First-principles data

- InAlAsP [P2221]: r2SCAN enthalpy of formation -0.52 eV atom⁻¹
- TaZr$_2$ [I4/mmm, #139]: r2SCAN enthalpy of formation 0.16 eV atom⁻¹
- RuMo$_3$CN [Imm2, #44], on the lattice of TiMo3CN: rev-vdW-DF2 near-Fermi-level density of states (DOS, window half-width ≈ 0.2 eV) 0.569 states/eV per atom
- LaNbS4 [I41/a]: r2SCAN mass density 3.968 g/cm^3, mean nearest-neighbour distance 2.406 angstrom, a-axis lattice constant 6.443 angstrom, lattice constant c 14.52 angstrom, average first-shell bond length around the S site 2.291 angstrom
- Sc$_2$ZnAl [P4/mmm, #123], +1% biaxial strain in the (110) plane: r2SCAN a-axis lattice constant 3.343 angstrom, lattice constant c 6.857 angstrom, mass density 3.950 g/cm^3, mean nearest-neighbour distance 2.890 angstrom, minimum distance from Zn to its nearest neighbors 2.874 angstrom, maximum first-shell bond length around zinc 2.901 angstrom
- InAl$_3$Sb$_2$P$_2$ [P3m1, #156], +1.5% uniaxial strain along [1-100]: LDA cell volume per atom 25.6 Å³/atom
- ZnSiAs$_2$ (zinc silicon diarsenide) [Pna2$_1$, #33]: r2SCAN lowest optical phonon frequency at Γ (imaginary shown as negative) 64.58 cm^-1, relative permittivity ε$_r$ (electronic contribution, averaged over directions) 10.66, long-wavelength index of refraction (isotropic average) 3.266; vs observed: ZnSiAs2 (I-42d): electronic permittivity = 10.475 (along c), refractive index = 3.1 (experimental value quoted from a compilation)
- RbTlPdF$_3$Br [Pm, #6]: SevenNet-l3i5 (machine-learned potential) polycrystalline transverse sound velocity 1.064 km s⁻¹, Debye temperature from elastic constants 122.2 K
- L12 TaRh3 [Pm-3m]: rSCAN cell volume per atom 14.5 Å³/atom; vs observed: volume = 14.38 Å³/atom (diffraction)
- Ta$_2$CO [P3m1, #156]: MS1 enthalpy of formation -0.72 eV atom⁻¹
- Ta2Si3C4Ge [I-4m2]: MS2 near-Fermi-level density of states (DOS, window half-width ≈ 0.2 eV) 0.524 states/eV per atom
- Cd$_2$SnSSe$_2$ [P3m1, #156]: HSE06 computed energy band gap 1.51 eV
- Bi$_3$Sb$_2$S [P$\bar{3}$m1, #164]: LDA elastic tensor component C$_{33}$ 74.30 GPa, elastic tensor component C$_{44}$ 44.58 GPa, ν$_H$ 0.360, longitudinal sound speed in the polycrystalline material 3.283 km s⁻¹, polycrystalline transverse sound velocity 1.534 km s⁻¹, Debye temperature from elastic constants 168.2 K
- NiGaO$_3$ [P6$_3$/mmc, #194], +1% biaxial strain in the (11-20) plane, other dimensions held: HSE06 net magnetic moment μ 0.20 μB/atom
- Mg$_2$HgZn$_3$O$_6$ [P3m1, #156]: r2SCAN a-axis lattice constant 3.258 angstrom, lattice constant c 16.41 angstrom, mass density 5.957 g/cm^3, mean nearest-neighbour distance 1.980 angstrom
- Ga$_4$PAs$_2$Bi [Amm2, #38]: PBEsol enthalpy of formation -0.17 eV atom⁻¹
- In4NPAs2 [I-4]: PET-OMat-S (machine-learned potential) elastic tensor component C$_{44}$ 41.08 GPa, ν$_H$ 0.289, Vickers hardness H$_V$ from an empirical formula 4.600 GPa, longitudinal sound speed in the polycrystalline material 4.328 km s⁻¹, polycrystalline transverse sound velocity 2.356 km s⁻¹, Debye temperature from elastic constants 268.5 K
- BeZn₂STeSe [C2]: r2SCAN+D3(BJ) electron effective mass m* 0.21 m_0
- Mg$_4$IrPtAl$_2$ [P$\bar{6}$m2, #187]: HSE06 computed energy band gap 0.00 eV
- Hf$_2$Ti$_4$CN$_5$ [P3m1, #156]: r2SCAN cell volume per atom 10.3 Å³/atom
- SrYZn [I4/mmm, #139]: LDA (remark: doubtful: it includes the strain energy of another functional's geometry) enthalpy of formation -0.08 eV atom⁻¹
- Au$_7$Rh [Fm$\bar{3}$m, #225]: r2SCAN mass density 18.07 g/cm^3, mean nearest-neighbour distance 2.887 angstrom, a-axis lattice constant 8.166 angstrom, average distance from the Au site to its 12 nearest neighbors 2.887 angstrom
- Ba$_2$Ag$_2$SeTeCl$_2$ [P4mm, #99]: HSE06 mass density 5.641 g/cm^3, mean nearest-neighbour distance 2.958 angstrom, a-axis lattice constant 4.737 angstrom, lattice constant c 10.07 angstrom, average distance from the Cl site to its 4 nearest neighbors 3.069 angstrom
- MgCd2Zn2O5 [R3m], +2% biaxial strain in the (10-10) plane, other dimensions held: AM05 computed energy band gap 0.31 eV
- Mg$_4$SSe$_2$Te [P$\bar{4}$m2, #115], +1.6% uniaxial strain along [110], other dimensions held: r2SCAN+rVV10 computed minimum direct energy gap 2.631 eV
- ordered GaP$_{0.6}$Sb$_{0.4}$ [I$\bar{4}$m2, #119]: PBEsol (remark: without LO-TO splitting) highest optical phonon frequency at Γ 348 cm^-1
- ordered MgSe$_{0.25}$Te$_{0.75}$ [R3m, #160], -1.6% biaxial strain in the (0001) plane: r2SCAN a-axis lattice constant 4.406 angstrom, lattice constant c 44.51 angstrom, mass density 3.721 g/cm^3, mean nearest-neighbour distance 2.694 angstrom, minimum distance from Te to its nearest neighbors 2.752 angstrom, maximum first-shell bond length around tellurium 2.791 angstrom
- YPb$_2$BiO$_6$ [C2/m, #12]: r2SCAN mass density 8.837 g/cm^3, mean nearest-neighbour distance 2.205 angstrom, a-axis lattice constant 10.24 angstrom, length of lattice vector b 5.973 angstrom, lattice constant c 6.081 angstrom, β angle of the conventional unit cell 125.2 °
- Zr$_2$S [P$\bar{3}$m1, #164]: PBEsol cell volume per atom 19.7 Å³/atom
- Ti$_2$AuC [R3m, #160]: PET-OMAD-S (machine-learned potential) cell volume per atom 13.5 Å³/atom
- Ta$_2$WGe$_2$Si$_4$ [C222, #21]: BLYP near-Fermi-level density of states (DOS, window half-width ≈ 0.2 eV) 0.218 states/eV per atom
- Sc$_2$SnP [Cmcm, #63]: PBEsol bulk modulus 86 GPa